Calculated properties

[r2SCAN] chalcopyrite magnesium silicon arsenide, pressure: 2 GPa: a = 5.875 angstrom, cell parameter along the c axis = 10.53 angstrom, crystal density = 3.695 g/cm^3, average nearest-neighbor distance = 2.402 angstrom, minimum first-shell coordination distance d_min of Si = 2.340 angstrom, longest Si bond length in the first coordination shell = 2.340 angstrom [experiment: MgSiAs2 (I-42d) at ambient pressure: a = 5.908, c = 10.6 Å]
[r2SCAN] Ba4Hf3O10 (I4/mmm): a = 4.175 angstrom, cell parameter along the c axis = 30.16 angstrom, crystal density = 7.862 g/cm^3, average nearest-neighbor distance = 2.253 angstrom, minimum first-shell coordination distance d_min of Ba = 2.655 angstrom, longest Ba bond length in the first coordination shell = 2.965 angstrom